formula, symmetry, system, theory, mean atomic volume [Å³/atom], observed
Mn3CuAl4, Pmmm, biaxially strained by +1.2% in the (001) plane, PBEsol, 12.7, -
Ba2YZrO6, C2/m, -, MACE-MPA-0 (machine-learned potential), 16.4, -
La2Ag3Au, Pmm2, -, PBEsol, 23.4, -
CaPt2Au4, I4/mmm, under uniaxial strain of -1.2% in the [110] direction, PET-OMat-S (machine-learned potential), 18.9, -
In2SnSTe2, P3m1, -, HSE06, 29.3, -
B2 HfRu, Pm-3m, -, PBEsol, 16.4, volume = 16.90 Å³/atom (diffraction)
Fe6C3N2, R-3m, pressurized to 4 GPa, HSE06, 8.7, -
MgAg2Sn, P4/mmm, -, HSE06, 19.6, -